Simulation summary

1. PdPtSb4 (Fd-3m): OFR2 (remark: doubtful: it includes the strain energy of another functional's geometry) energy relative to the P4/mmm order 0.866 meV/atom
2. CuCo5Ag2 (Cmmm): MS-B86bl magnetic moment 1.1 μB per atom
3. brannerite-type zinc metavanadate: PBEsol (remark: doubtful) electron effective mass 1.56 electron masses
4. Al3In2AsSb4 (Cm): PET-OMat-S+D3(BJ) (machine-learned potential) formation energy -0.1 eV per atom
5. InVO3 (P63/mmc): v2-sregTM magnetic moment 0.4 μB per atom
6. Pt4Fe5 (I4/mmm), FM state: TM (remark: doubtful: it includes the strain energy of another functional's geometry) formation energy -0.1 eV per atom
7. Co8Fe2WNb (P-4m2), biaxial ε∥ = +0.75%, (100) plane: PBEsol lattice constant c 13.09 Å, density 10.35 g/cm³, mean distance to the nearest neighbour 2.406 Å, shortest distance from Co to its first shell of neighbours 2.246 Å, longest distance from Co to its first shell of neighbours 2.351 Å, strain normal to the (100) plane -0.604 %
8. Mg2SeTe (Cm), Cm-ordered: AK13 hole mass (harmonic mean over directions) 0.882 m_e
9. Sn2Rh (I4/mcm): r²SCAN volume 20 Å³ per atom; vs experiment: volume 19.25 Å³/atom (diffraction)
10. BaLa2O4 (Cmcm), +1.5% uniaxial strain along [100], other dimensions held: PBEsol energy relative to the unstrained cell 2.080 meV/atom, uniaxial stress, positive in tension 2.729 GPa
11. BaIrPtO6 (P312), +1% biaxial strain in the (0001) plane: LDA magnetic moment 0.3 μB per atom
12. Al6CuNiIr2 (Amm2), P = 2.5 GPa: BEEF-vdW density of states within about 0.2 eV of the Fermi level 0.330 states/eV per atom
13. PtZr3Hf3Sb2 (P-62m), biaxial ε∥ = +2%, (0001) plane: MS-B86bl (remark: doubtful) energy relative to the unstrained cell 12.08 meV/atom
14. MgCu2TiO4 (I-4): HSE06 density 4.511 g/cm³, mean distance to the nearest neighbour 1.910 Å, lattice constant a 4.602 Å, lattice constant c 9.151 Å, mean distance from the O site to its 4 nearest neighbours 1.995 Å
15. rock-salt neptunium monosulfide, biaxial ε∥ = +2.4%, (001) plane: PBEsol computed band gap 0.0 eV
16. Ru2NdAsP (I4mm): PBEsol magnetic moment 0.7 μB per atom
17. RbFeO6I (P312), at 20 GPa: HSE06 largest spin moment on one atom 1.852 μB
18. FeCrTa2 (P42/mmc): WC (remark: doubtful: it includes the strain energy of another functional's geometry) energy relative to the Fm-3m order 10.52 meV/atom
19. AgAuSc (P4/mmm): optB88-vdW computed band gap 0.0 eV
20. Sc2MgSiSe6 (R-3): r²SCAN formation energy -1.3 eV per atom
21. SiGe3N4O2 (P1), biaxial ε∥ = +3%, (001) plane: r²SCAN+rVV10 electron effective mass 0.35 electron masses
22. Pu2O2Te (P-3m1): MACE-MPA-0 (machine-learned potential) (remark: without LO-TO splitting) highest zone-center phonon 351 cm⁻¹
23. Zr5Se8Te2 (P3m1): LDA density of states within about 0.4 eV of the Fermi level 0.229 states/eV per atom
24. YNiMn (Pmma): WC density of states within about 0.2 eV of the Fermi level 1.216 states/eV per atom
25. AlWO4 (Immm), P = 15 GPa: MS-B86bl (remark: doubtful: the cells may differ in a second way, such as a distortion that only some of them made, so their differences needn't come from the stated change) density of states within about 0.4 eV of the Fermi level 0.477 states/eV per atom
26. strontium iron niobate (C2/m), uniaxial [010] strain of +2.4%: HSE06 (remark: not the ground state) longest distance from Fe to its first shell of neighbours 2.041 Å, mean transverse strain -0.574 %
27. Mo2Y5Se12 (C2/m): r²SCAN density of states within about 0.4 eV of the Fermi level 0.339 states/eV per atom
28. LiCd2InSe4 (I-42m), +1.5% biaxial strain in the (001) plane: PBEsol hole mass (harmonic mean over directions) 0.329 m_e, energy relative to the unstrained cell 1.313 meV/atom, mean in-plane stress, positive in tension 0.526 GPa
29. ω-titanium: PBEsol mean Fermi velocity 2.284 10⁵ m/s
30. Ni3FeS4 (P-43m), biaxial ε∥ = +1%, (001) plane: PBEsol density of states within about 0.2 eV of the Fermi level 0.580 states/eV per atom, spin polarisation near the Fermi level 48.43 %, largest spin moment on one atom 0.741 μB, magnetocrystalline anisotropy (positive for an easy axis) -0.002 meV/atom, magnetocrystalline anisotropy per volume (positive for an easy axis) -0.015 MJ/m³, orbital moment of the most magnetic element -0.007 μB
31. Ce2YMn4Sn4 (Immm): PET-OMat-S (machine-learned potential) formation energy -0.3 eV per atom
32. Ga2InY2Sb5 (I4mm): PBEsol volume 27 Å³ per atom